Comparing methods with experiment: lattice constant a

### TiPd2Sn (I4/mmm)
| source | value | notes |
|---|---|---|
| DFT-PBEsol | 4.25 Å | calculated |
| DFT-r2SCAN | 4.303 Å | calculated |
| lab | 4.588 Å | polycrystal, low-temperature powder XRD |

### vacancy-ordered double perovskite Cs2PtBr6 (Fm-3m)
| source | value | notes |
|---|---|---|
| DFT-PBEsol | 10.62 Å | calculated |
| DFT-r2SCAN | 10.8 Å | calculated |
| lab | 10.63 Å | K2PtCl6 type, cubic, X-ray powder diffraction |
| lab | 10.65 Å | K2PtCl6 type |
| lab | 10.67 Å | powder |

### W5Ge3 (I4/mcm)
| source | value | notes |
|---|---|---|
| DFT-PBEsol | 9.789 Å | calculated |
| DFT-r2SCAN | 9.826 Å | calculated |
| DFT-PBE | 9.876 Å | calculated |
| lab | 9.81 Å | W5Si3 type, synthesised at high pressure |

### B11 TiAu
| source | value | notes |
|---|---|---|
| DFT-PBEsol | 3.305 Å | calculated |
| DFT (LDA) | 3.28 Å | calculated |
| DFT-HSE06 | 3.272 Å | calculated |
| lab | 3.335 Å | - |

### ZnCo2Ge (Fm-3m)
| source | value | notes |
|---|---|---|
| DFT-PBE | 5.744 Å | calculated |
| DFT-PBEsol | 5.659 Å | calculated |
| lab | 5.74 Å | MnCu2Al type |

### Na3SbS4 (I-43m)
| source | value | notes |
|---|---|---|
| DFT-HSE06 | 7.2 Å | calculated |
| DFT-PBE | 7.254 Å | calculated |
| DFT-PBEsol | 7.101 Å | calculated |
| lab | 7.191 Å | cubic |

### D1a WNi4
| source | value | notes |
|---|---|---|
| DFT-PBEsol | 5.667 Å | calculated |
| DFT-PBE | 5.745 Å | calculated |
| DFT-r2SCAN | 5.684 Å | calculated |
| lab | 5.73 Å | tI10 |
| lab | 5.74 Å | D1a |

### MgTb (Pm-3m)
| source | value | notes |
|---|---|---|
| DFT-PBEsol | 3.764 Å | calculated |
| lab | 3.781 Å | experiment quoted from Pearson's Handbook |
| lab | 3.796 Å | diffraction |
| lab | 3.784 Å | CsCl type, 298 K |
| lab | 3.778 Å | diffraction |